Simulation summary

DFT-PBE run on Ge3SSeTe in Cm, neutral Ge-on-Se antisite, 24-atom cell, from the pure elements (remark: doubtful: it includes the strain energy of another functional's geometry) finished: defect formation energy = 1.47 eV
SevenNet-0 (machine-learned potential) run on δ-Al3Ni2, (10-10) facet, 7.0 Å film finished: specific surface energy = 1.71 J/m^2
DFT (LDA) run on Sn3SSe5 in Cm finished: CBM effective mass = 0.31 mₑ
DFT-r2SCAN run on Al2GaInSb4 in Cm, (010) facet, 11.0 Å film finished: valence band maximum below the vacuum level = 4.89 eV
DFT-PBE run on Ga3Pt2 in P-3m1, (0001) facet, 15.8 Å film (remark: doubtful: it includes the strain energy of another functional's geometry) finished: specific surface energy = 0.98 J/m^2
PBE+D3(BJ) run on metallic silver finished: cell volume per atom = 16.9 Å³/atom [experimental value: volume = 16.87 Å³/atom (diffraction)]
DFT-r2SCAN run on CHf4N5Zr2 in Cm finished: average distance d_avg from N to the 6 nearest atoms = 2.285 Å, average distance d_avg from C to the 6 nearest atoms = 2.260 Å
DFT-PBEsol run on caesium hexafluorobismuthate, (11-20) slab, about 8 Å thick, with Br for the outermost F finished: valence band maximum below the vacuum level = 7.69 eV